- (112̄0)-oriented Li₂Na₂TeSe surface (R3m, #160), 11.8 Å thick layer: HSE06@PBE calculated minimum vertical band gap 2.995 eV
- GaIn₃Se₄ (Cm, #8), 2D form, thickness 1 layer: HSE06@PBE calculated minimum vertical band gap 2.385 eV
- (100)-oriented ZnHg₄Te₅ surface (Imm2, #44), 6.7 Å thick layer: GGA-PBE calculated minimum vertical band gap 0.987 eV
- ZnLi₂GeO₄ (C2/m, #12): PBE+D3 calculated minimum vertical band gap 2.900 eV
- (112̄0)-oriented SnSi₅ surface (P3m1, #156), H-passivated thin film, t = 8.0 Å: HSE06@PBE calculated minimum vertical band gap 1.796 eV
- chalcopyrite CuInS2 (I-42d), (110) surface, 3.9 Å film: GGA-PBE calculated minimum vertical band gap 1.395 eV; vs experimental value: bulk CuInS2 (chalcopyrite, I-42d): band gap = 1.5 eV (298 K)
- (112̄0)-oriented Bi₂ZnCdK₂ surface (P6̄m2, #187), 9.6 Å thick layer: HSE calculated minimum vertical band gap 1.145 eV
- chalcopyrite SnZnP₂ (I4̄2d, #122): GGA-PBE calculated minimum vertical band gap 1.034 eV; vs experimental value: band gap = 1.66 eV (chalcopyrite, at Γ)
- CsKSe (F-43m), (110) surface, 14.2 Å film: HSEsol calculated minimum vertical band gap 2.519 eV
- CdHgTe2 (R3m), (11-20) surface, 9.2 Å film: HSE calculated minimum vertical band gap 1.646 eV
- 2H-SiC (P63mc), (10-10) surface, 13.3 Å film, hydrogen-capped: GGA-PBEsol calculated minimum vertical band gap 2.836 eV; vs experimental value: bulk SiC (3C, F-43m): smallest direct gap = 6.0 eV (298 K)
- α-cristobalite-like CO2 (P41212), (100) surface, 8.2 Å film: LDA calculated minimum vertical band gap 4.974 eV
- alpha-GeSe (Pnma, #62), 2D form, thickness 1 layer: PBE0@PBE calculated minimum vertical band gap 2.246 eV; vs experimental value: GeSe (Pnma): smallest direct gap = 1.52 eV (nanostructure, 4 layers, diffuse reflectance)
- Ga3AlP2As2 (R3m), (11-20) surface, 9.8 Å film: HSE06+D3(BJ) calculated minimum vertical band gap 1.984 eV
- Ga3Al3As2PSb3 (P31m), (10-10) surface, 12.5 Å film: PBE+D3 calculated minimum vertical band gap 1.158 eV
- 1T-HfSe2 (P-3m1), sheet, 4 layers: GGA-PBE calculated minimum vertical band gap 1.374 eV; vs experimental value: bulk HfSe2 (1T, P-3m1): smallest direct gap = 2.02 eV (reflectivity)